Calculations on monoclinic BaMn2O4 (space group P21/c) with harmonic phonons (r²SCAN+U, with PBEsol+U's Born charges) yield a lowest q = 0 optical phonon wavenumber at the r2SCAN+U level (negative for an unstable mode) of 67 cm⁻¹, a highest zone-centre mode frequency from r²SCAN+U, neglecting LO–TO splitting of 613 cm⁻¹, a min ωph(q) over cell-doubling q (r2SCAN+U, < 0 if imaginary) of 51 cm⁻¹, a largest imaginary phonon frequency (r2SCAN+U, reported as negative, 0 if none) of 0 cm⁻¹, a highest lattice vibrational frequency from r2SCAN with a Hubbard U correction of 684 cm⁻¹ and an average vibrational frequency from r2SCAN with a Hubbard U correction of 328 cm⁻¹.
With DFT-r2SCAN, we obtain for the (107) surface of orthorhombic BaSr2Ag4 (space group Immm) a surface energy σ of 0.5 J m⁻².
With AMSET without the carriers' screening of phonons (r²SCAN's bands fitted to HSE06's, with spin-orbit coupling), we obtain for rhombohedral LiScS2 (space group R-3m) an AMSET electron drift mobility at T = 900 K of 7 cm²/Vs, an n-type PF_max at 900 K calculated with AMSET of 12.1 μW/(cm K²), a Seebeck coefficient calculated with AMSET at 900 K and an electron concentration of 10¹⁹ cm⁻³ of -472 μV K⁻¹, a maximum figure of merit zT under electron doping at 900 K using an assumed lattice thermal conductivity of 0.68, an AMSET-calculated n-type mobility at 900 K along the axis with the second-highest mobility of 8 cm²/Vs and a 1/τ_POP (electrons, pure crystal, 900 K) of 424.9 per ps.
With AMSET without the carriers' screening of phonons (r²SCAN's bands fitted to HSE06's, with spin-orbit coupling), we obtain for rhombohedral ZnPtO3 (space group R-3) an AMSET electron drift mobility at T = 600 K of 4 cm²/Vs, an n-type PF_max at 600 K calculated with AMSET of 10.5 μW/(cm K²), a Seebeck coefficient calculated with AMSET at 600 K and an electron concentration of 10¹⁹ cm⁻³ of -527 μV K⁻¹, a maximum figure of merit zT under electron doping at 600 K using an assumed lattice thermal conductivity of 0.50, an AMSET-calculated n-type mobility at 600 K along the axis with the second-highest mobility of 4 cm²/Vs and a 1/τ_POP (electrons, pure crystal, 600 K) of 254.4 per ps.
With Boltzmann equation in PET-MAD, on a structure that the potential relaxed and DFT didn't, we obtain for monoclinic Mg2ZnS3 (space group Cc) (temperature: 300) a direction-averaged lattice thermal conductivity at 300 K from the phonon BTE with a machine-learning interatomic potential of 14.57 W/m-K, a largest principal value of the lattice thermal conductivity tensor at 300 K (machine learning interatomic potential, phonon BTE) of 16.05 W/m-K, a lowest directional lattice thermal conductivity at 300 K from the Boltzmann transport equation with a machine-learning interatomic potential of 12.28 W/m-K, a max-to-min anisotropy ratio of the phonon thermal conductivity at 300 K from BTE calculations with a machine-learned force field of 1.31, a mean phonon thermal conductivity κph at 300 K for isotopically pure material (Boltzmann transport, machine-learned force field) of 15.24 W/m-K and an average phonon linewidth-to-frequency ratio at 300 K from the Boltzmann transport equation with a machine-learned interatomic potential of 0.70 %.
With DFT-r2SCAN, we obtain for the (311) surface of NbRuB (space group Pmma) a vacuum work function of 4.5 eV.
Calculations on monoclinic Al9Si2O16(BO3) (space group Cm) with r²SCAN0 yield an E_f of -3.3 eV/atom.
Calculations on SrZnV(PO4)2 (space group P-1) with r²SCAN+U yield a magnetization M of 0.0 μB/atom.
With DFT-r2SCAN, we obtain for α-bismuth triborate (space group C2) an average volume per atom of 11 Å3/atom. In experiments on it, the volume is 11.13 Å³/atom (diffraction).
With at 0 K, r²SCAN, we obtain for trigonal LiScTeSe (space group P3m1) a largest clamped electro-optic coefficient of 4.71 pm/V, a best-direction ratio of clamped n³r to the dielectric constant along the field of 6.27 pm/V and a highest clamped EO figure of merit n³r of 87.3 pm/V.
Calculations on the (310) surface of tetragonal PtPb2 (space group I4/mcm) with DFT-r2SCAN yield a surface energy σ of 0.4 J m⁻².
With Boltzmann equation in r²SCAN, with O's mass set to 1, we obtain for tetragonal Y4Al2O (space group I4/mmm) (temperature: 300, grain: 20, mass of: O, mass: 1.0) a mean relative phonon linewidth at 300 K (BTE, r2SCAN, one element's mass changed) of 6.27 %, a coherence fraction κC/(κP + κC) at 300 K from r2SCAN BTE calculations with one element's mass modified of 2.92 %, a four-phonon scattering fraction for heat-carrying modes at 300 K from the Boltzmann transport equation with r2SCAN and an altered atomic mass for one element of 15.3 % and a phonon MFP at 50% κL accumulation at 300 K from the r2SCAN BTE with the atomic mass of one element modified of 51.6 nm.
Calculations on the (112) surface of tetragonal In2SiO5 (space group I41/amd) with DFT-r2SCAN yield a surface energy σ of 1.2 J m⁻².
With Boltzmann equation in r²SCAN, we obtain for monoclinic OsSbTe (space group P21/c) a wave-like tunneling fraction of the lattice thermal conductivity at 300 K from the Boltzmann transport equation with r2SCAN of 0.39 %, an anisotropy factor κ_lat(max)/κ_lat(min) at T = 300 K from the BTE with the r2SCAN meta-GGA of 1.05, a r2SCAN BTE phonon thermal conductivity κph in the direction of poorest heat conduction at 300 K of 20.36 W/m-K, a mean phonon Γ/ω (r2SCAN, 300 K) of 0.2 % and an average lattice thermal conductivity at 300 K (r2SCAN) of 20.68 W/m-K.
With DFT-r2SCAN, we obtain for tetragonal La6Ir3Sn (space group I4/mcm) an average volume per atom of 28 Å3/atom.
With DFT-r2SCAN, we obtain for cubic TbOsGa3 (space group Pm-3m) (remark: 4f levels left out) a theoretical E_gap of 0.0 eV.
With optB86b-vdW, we obtain for laitakarite (Bi4Se3) a theoretical E_gap of 0.0 eV.
With r²SCAN+U, we obtain for KNa2BaFeTi3Si4O18 (space group P1) a magnetization M of 0.0 μB/atom.
Calculations on orthorhombic ErMn2B6 (space group Immm) with DFT-r2SCAN yield a bulk modulus B0 of 211 GPa.
Calculations on Ni5SnAs2 (space group Immm) with r²SCAN+rVV10 yield a crystallographic density Dx of 8.80 g/cc, a decomposition energy ΔEd (compound minus competing phases) of 34 meV/atom, an E_coh of 4.49 eV/atom and an electronic DOS g(EF) of 0.63 per eV per atom.
Calculations on rhombohedral TaNb2VTe8 (space group R3m) with DFT-r2SCAN yield a bulk modulus B0 of 25 GPa.
Calculations on orthorhombic Pd5CuIn2 (space group Pbam) with revTPSS yield a crystallographic density Dx of 11.22 g/cc and an electronic DOS g(EF) of 0.32 per eV per atom.
With DFT-r2SCAN, we obtain for the (401) surface of RuIr2Te6 (space group C2/m) a surface energy σ of 0.6 J m⁻².
With DFT-r2SCAN, we obtain for orthorhombic ThRu2B2 (space group Fddd) a crystallographic density Dx of 10.18 g/cc, a decomposition energy ΔEd (compound minus competing phases) of -53 meV/atom, an E_coh of 6.81 eV/atom and an electronic DOS g(EF) of 0.28 per eV per atom.
With DFT-HSE06, we obtain for Ga2GeSe (space group I-42d) a HSE06 Fermi surface complexity factor for electrons of 0.9, a HSE06 conduction-band effective mass in the light-mass direction of 0.07 mₑ, a HSE06 electron effective mass along the heaviest direction of 0.07 mₑ, a min[E_CB2(k) − E_CB1(k)] for k near the CBM (HSE06) of 0.82 eV, an assured electron complexity factor (HSE06) of 0.9 and an assured electron density-of-states effective mass (HSE06) of 0.07 mₑ.
With DFT-r2SCAN, we obtain for the (001) surface of orthorhombic Sc4CoGe8 (space group Pmm2) (NM calculation) a surface energy σ of 1.2 J m⁻².
Calculations on Ti4NbIn3 (space group I4/mmm) with G0W0 from r²SCAN yield a G0W0 quasiparticle lifetime of electrons 2 eV above the Fermi level of 3.16 fs, an electron IMFP at 2 eV (G0W0) of 0.7 nm, an electron IMFP at 5 eV (G0W0) of 0.4 nm, a quasihole lifetime at 2 eV from one-shot GW of 3.8 fs and a hot-hole inelastic mean free path λh at 2 eV from one-shot GW of 1.2 nm.
Calculations on Zr6CN2 (space group P-31m) with DFT-r2SCAN yield a crystallographic density Dx of 6.50 g/cc, a decomposition energy ΔEd (compound minus competing phases) of 41 meV/atom, an E_coh of 6.84 eV/atom and an electronic DOS g(EF) of 0.50 per eV per atom.
Calculations on monoclinic NaLiGa2Si4O12 (space group C2) with Boltzmann equation in the hybrid HSE06 yield a relative coherence contribution to the lattice thermal conductivity at 300 K (BTE, HSE06) of 22.12 %, a ratio of maximum to minimum directional lattice thermal conductivity at 300 K from the Boltzmann transport equation with HSE06 of 1.72, a HSE06 lattice thermal conductivity along the least conductive direction at 300 K of 2.56 W/m-K, a mean frequency-normalised phonon linewidth at 300 K from HSE06 Boltzmann transport of 4.66 % and an average κL at 300 K (HSE06, BTE) of 3.29 W/m-K.
Calculations on monoclinic CsTlPb (space group Cm) with DFT-r2SCAN yield a smallest principal value of the plasma frequency tensor of 0.50 eV, a highest Drude plasma frequency along any direction of 4.92 eV, a ħω_p,a of 0.68 eV, a plasma frequency along the b axis of 4.92 eV, a c-axis plasma frequency of 0.90 eV and a √⟨v_F²⟩ of 6.16 10⁵ m/s.
With r²SCAN+rVV10, we obtain for rhombohedral germanium selenide (space group R3m) a crystallographic density Dx of 5.49 g/cc and an E_coh of 3.57 eV/atom. Experiment gives GeSe (Pnma) a cohesive energy of 642 kJ/mol (heats of formation). Experiment gives GeSe (orthorhombic, Pnma) a density of 5.529 g/cm³.
Calculations on trigonal Au2ZnAl2 (space group P-3m1) (spin-orbit: if heavy) with Eliashberg theory (on r²SCAN's linear response, with PBEsol's spin-orbit correction) yield a ξ0 (clean limit, r2SCAN + any SOC correction) of 643 nm, a relative width of the superconducting gap distribution on the Fermi surface in r2SCAN, with any spin-orbit coupling correction of 55 % and a λ⟨ω²⟩ of 150 meV².